Computed values

GFN1-xTB (tight binding) predicts that Bi3SbTe6 (R3m, no. 160) has an atomic volume of 30 Å3/atom.
DD-PBE0 gives CGa4Cl6O (R3m, no. 160) a calculated bandgap of 4.3 eV.
vdW-DF-cx predicts that Co3Pt2Cu (C2/m, no. 12) has an electronic DOS in a window of about ±0.2 eV centered on the Fermi energy of 0.843 states/eV per atom, a degree of spin polarisation around EF of -60.81 % and a maximum atom-resolved spin moment of 1.788 μ_B.
r2SCAN gives Cr2Rh3 (I4/mmm) a magnetic moment per atom of 1.1 Bohr magnetons per atom.
LDA gives Fe2Pt5Zn (I4/mmm, no. 139) (spin polarization neglected) (remark: doubtful: it includes the strain energy of another functional's geometry) a relative energy vs. the run started from ferromagnetic order of 375.3 meV per Fe atom.
r2SCAN+rVV10 predicts that SiN2 (Pa-3) (+2.4% uniaxial strain along [001]) has an electron effective mass m* of 0.62 m_0.
GW (G₀W₀@r2SCAN) gives ZrPtS4 (P2/m) a calculated bandgap of 1.6 eV.
PBEsol predicts that Li3YSb2 (P-3m1, no. 164) has an electronic DOS in a window of about ±0.2 eV centered on the Fermi energy of 0.069 states/eV per atom.
r2SCAN+D3(BJ) predicts that HfTiSSe2Te (Pm, no. 6) (+4.5% shear deformation between [001] and [010]) has a σ_shear of 1.921 GPa.
sX-LDA predicts that Ba2Sr2Se3Te (Pmmm) has a calculated bandgap of 2.2 eV.
r2SCAN+D3(BJ) predicts that C16H22Br6F2Sb2Sn (P-1, no. 2) has a bulk modulus B of 9 GPa.
PBEsol predicts that VFeIrNi (Pmmm) (+1% biaxial strain in the (001) plane) (remark: doubtful) has a lattice constant a of 3.628 angstrom, a b-axis lattice constant of 3.683 angstrom, a c lattice constant of 3.616 angstrom, a density of 12.30 g/cc, a mean nearest-neighbor separation of 2.561 angstrom and a minimum first-shell distance around V of 2.561 angstrom.
r2SCAN gives Eu2Zn7Al (P-4m2, no. 115) (uniaxial strain ε = +1% along [110]) a magnetic moment per atom of 1.4 Bohr magnetons per atom.
PBEsol gives Zr2PdCu (P4/mmm) (+2% uniaxial strain along [110]) an atomic volume of 17 Å3/atom.
SevenNet-l3i5 (machine-learned potential) gives W3AlN4 (Fmm2, no. 42) (remark: without LO-TO splitting) a highest phonon wavenumber at q = 0 (without LO–TO splitting) of 529 cm⁻¹.
SevenNet-l3i5 (machine-learned potential) predicts that PtNi15 (P-6m2, no. 187) has a wavenumber of the lowest-lying optical phonon at the Brillouin zone centre (negative if imaginary) of 78.51 cm⁻¹.
r2SCAN+SOC gives Ca5PdAg4 (P4/mmm, no. 123) (uniaxial strain ε = +0.5% along [100]) a calculated bandgap of 0.0 eV.
PBEsol gives Tl3AsS3 (R3m, no. 160) (remark: doubtful) an orientationally averaged electronic relative permittivity εr,∞ of 11.38 and a direction-averaged n(0) of 3.373.
PBEsol predicts that Mn5CoNi (R3m, no. 160) (-1% (0001) biaxial strain) has an atomic volume of 10 Å3/atom.
r2SCAN gives Mg4Mo3WN8 (Imm2, no. 44) (-3% (001) biaxial strain) an atomic volume of 9 Å3/atom.
PBEsol predicts that TaPd6Al (P4/mmm) has a calculated bandgap of 0.0 eV.
PET-MAD-S 1.6+D3(BJ) (machine-learned potential) gives GaSCl (P3m1, no. 156) an atomic volume of 23 Å3/atom.
r2SCAN+D3(BJ) gives C2H2N4O12 (P21/c, no. 14) (+2.4% (010) biaxial strain) a calculated minimum direct band gap of 4.593 eV.
When WSe2 (P-6m2) is measured, the optical gap is 1.74 eV (film, 1 layer, 12 K, micro-photoluminescence). evGW@r2SCAN predicts that WSe2 (P-6m2, no. 187) (at p = 2 GPa) has a calculated bandgap of 1.8 eV.
LDA gives InAlAs2 (P3m1, no. 156) a calculated bandgap of 0.6 eV.
revTPSS gives CdPb3S2SeTe (I4mm) (remark: doubtful: it includes the strain energy of another functional's geometry) a formation energy of -0.5 eV atom⁻¹.
r2SCAN gives CuSb (P21/m) (at 8 GPa) an electronic DOS in a window of about ±0.2 eV centered on the Fermi energy of 0.366 states/eV per atom and an average Fermi velocity of 10.44 10⁵ m/s.
PET-OMat-S (machine-learned potential) predicts that FePd2Co2Pt4 (Cm, no. 8) has a bulk modulus B of 145 GPa.
r2SCAN gives PbSbAsO6 (P312) a bulk modulus B of 119 GPa.
SCAN+rVV10 gives Cs3FeO4 (I4/mmm, no. 139) a maximum atom-resolved spin moment of 3.022 μ_B.
HSE06 predicts that YLu2NbO7 (Cmcm, no. 63) has a calculated minimum direct band gap of 4.357 eV.
PET-OMat-S (machine-learned potential) predicts that CoAu2In2 (P3m1) has a wavenumber of the lowest-lying optical phonon at the Brillouin zone centre (negative if imaginary) of 64.10 cm⁻¹.